- CoNiSi₂ (No. 4): DFT-PBEsol D(E) averaged from about 0.2 eV below to about 0.2 eV above EF 0.406 states/eV per atom
- CrFe₂ (No. 69), (001) face, 17.8 Å thick: DFT-PBEsol (remark: not the ground state) D(E) averaged from about 0.2 eV below to about 0.2 eV above EF 1.088 states/eV per atom, spin polarization P close to the Fermi level 15.66 %, largest on-site spin moment 1.986 Bohr magnetons
- hexagonal close-packed Ni: DFT-PBEsol D(E) averaged from about 0.2 eV below to about 0.2 eV above EF 1.973 states/eV per atom, average vF 2.158 10⁵ m/s, spin polarization P close to the Fermi level -82.91 %, largest on-site spin moment 0.612 Bohr magnetons; vs lab value: Ni (Fm-3m): ordered moment = 0.62 μB (for Ni, neutron scattering)
- TiMo (P21/m): DFT-PBE D(E) averaged from about 0.2 eV below to about 0.2 eV above EF 1.166 states/eV per atom